## tetragonal In2Zn5S8 [I-4m2, #119]
r2SCAN results
formation energy: -0.89 eV/atom

## CoRu3Cu4 [P4mm]
LDA results
remark: doubtful: it includes the strain energy of another functional's geometry
formation energy: 0.18 eV/atom

## SO2 [Aea2]
RPA@r2SCAN results
formation energy: -1.11 eV/atom

## rhombohedral ordered Mg0.5Zn0.5HfPt2 [R-3m, #166]
HSE06 results
remark: doubtful: it includes the strain energy of another functional's geometry
formation energy: -1.05 eV/atom

## orthorhombic ZnPd2Y [Pmma, #51]
HSE06 results
remark: doubtful: it includes the strain energy of another functional's geometry
formation energy: -0.81 eV/atom

## monoclinic TaB2F8 [C2/m, #12]
r2SCAN+D3(BJ) results
formation energy: -2.48 eV/atom

## SrScAgSSe2 [Cmcm]
PBEsol results
formation energy: -1.47 eV/atom

## tetragonal Ti3NbP2 [I4mm, #107]
PET-OMat-S (machine-learned potential) results
formation energy: -0.99 eV/atom

## orthorhombic NiFe3 [Immm, #71]
PET-OMat-S (machine-learned potential) results
formation energy: 0.03 eV/atom

## orthorhombic Al4Co4TaTi3 [Pmm2, #25]
r2SCAN-L results
remark: doubtful: it includes the strain energy of another functional's geometry
formation energy: -0.26 eV/atom

## cubic SiS2 [Pa-3, #205]
r2SCAN+rVV10 results
remark: doubtful: it includes the strain energy of another functional's geometry
formation energy: -0.29 eV/atom
measured: SiS2 (Ibam): formation enthalpy = -250 kJ/mol (298 K, thermochemical tables)

## orthorhombic CoY4Te3 [Cmmm, #65]
OFR2 results
remark: doubtful: it includes the strain energy of another functional's geometry
formation energy: -1.10 eV/atom

## trigonal InCu3AuAg [P3m1, #156]
PET-OMat-S (machine-learned potential) results
formation energy: 0.00 eV/atom

## orthorhombic NbTi3Si2 [Fmm2, #42]
r2SCAN results
formation energy: -0.72 eV/atom

## orthorhombic SnBa2As2 [Immm, #71]
PBEsol results
formation energy: -0.87 eV/atom

## hexagonal GaTa2Ge [P63/mmc, #194]
vdW-DF-C09 results
formation energy: 0.09 eV/atom